formula, symmetry, system, method, result, experiment
Ni, Fm-3m, -, revPBE, elastic constant C12 145.4 GPa; elastic constant C44 121.2 GPa; largest spin moment on one atom 0.615 μB; Poisson's ratio (Hill average) 0.291; longitudinal speed of sound in a polycrystal 5.854 km/s; transverse speed of sound in a polycrystal 3.179 km/s, "C12 = 154.9 GPa (fcc, 298 K), C44 = 125 GPa (single crystal, 300 K), ordered moment = 0.6 μB (fcc, for Ni, 0 K, neutron diffraction), Poisson's ratio = 0.3 (annealed), longitudinal speed of sound = 5480 m/s (polycrystal, unmagnetized), transverse speed of sound = 3078 m/s (polycrystal, hard)"
orthorhombic MgSb₂O₅, #63, -, DFT-PBEsol, computed band gap 0.00 eV, -
3R-MoS2, R3m, -, SevenNet-l3i5+D3(BJ) (machine-learned potential), elastic constant C44 13.27 GPa; Poisson's ratio (Hill average) 0.296, "C44 = 16.9 GPa (3-layer polytype, Raman interlayer shear modes)"
matlockite-type LaOCl, -, (100) in-plane biaxial strain of +4.5%, GW (G0W0@PBEsol), computed band gap 7.23 eV, -
rock-salt CdS, -, -, r2SCAN+D3(BJ), formation energy -0.80 eV/atom, "CdS (P63mc): formation enthalpy = -144 kJ/mol, or -0.746 eV/atom (298 K)"
MnSe, I-4m2, "+2% biaxial strain in the (110) plane, other dimensions held", DFT (LDA), magnetic moment 0.00 μB/atom, -
rhombohedral CdHgSTe, #160, pressure: 1 GPa, DFT-PBEsol, lattice constant a 4.337 Å; lattice constant c 21.33 Å; density 6.776 g/cm³; mean distance to the nearest neighbour 2.582 Å; shortest distance from Hg to its first shell of neighbours 2.602 Å; longest distance from Hg to its first shell of neighbours 2.790 Å, -
orthorhombic IrAl, #62, -, LAK, density of states within about 0.2 eV of the Fermi level 0.427 states/eV per atom, -
cubic Li₂PdAl, #216, -, DFT-PBE, density of states at the Fermi level 0.378 states/eV per atom; mean Fermi velocity 8.371 10⁵ m/s, -
SrBaZr2O6, Pmm2, -, MACE-MPA-0 (machine-learned potential), volume 15.1 Å³/atom, -
triclinic SrV₂P₄O₁₄, #2, uniaxial strain ∥ [010]: +1.5%, DFT-PBEsol, longest distance from V to its first shell of neighbours 2.088 Å; mean transverse strain -0.654 %, -
CdHgBr4, -, "sheet, +1.6% uniaxial strain in its plane, at right angles to a shortest lattice vector", PBE+D3(BJ), electron affinity 4.94 eV, -